[DFT (PBEsol)] RuMo (space group #166), (11-20) surface plane, 6.9 Å film (remark: doubtful: it includes the strain energy of another functional's geometry): specific surface energy = 3.03 J/m2
[MS2] SnSi2GeO8 (space group #3) (remark: doubtful: it includes the strain energy of another functional's geometry): mixing energy relative to SnGe3O8 and SnSi3O8 in the P2 structure = 11.07 meV atom⁻¹
[PBE+D3(BJ)] CdHgS2 (space group #156), (11-20) surface plane, 4.2 Å film: specific surface energy = 0.42 J/m2
[PET-OMat-S (machine-learned potential)] Cs2PtH6 (space group #225), (110) surface plane, 12.5 Å film: specific surface energy = 0.15 J/m2
[DFT (PBEsol)] cubic perovskite BaZrO3, neutral interstitial Ba, 40-atom cell: theoretical electronic gap between occupied and empty levels = 0.000 eV
[HSE06@PBE] PbC2O4 (space group P-1), sheet, 1 layer: theoretical energy gap = 4.60 eV
[PBE0@PBE] orthorhombic GeS, two-dimensional structure, 3 layers: VBM depth below vacuum = 5.60 eV; vs observed: GeS (orthorhombic (GeS-type, Pnma)): ionisation energy 5.7 eV (photoemission)
[MACE-MPA-0 (machine-learned potential)] In4AlGa3O12 (space group #146): Debye temperature derived from elastic moduli = 505.1 K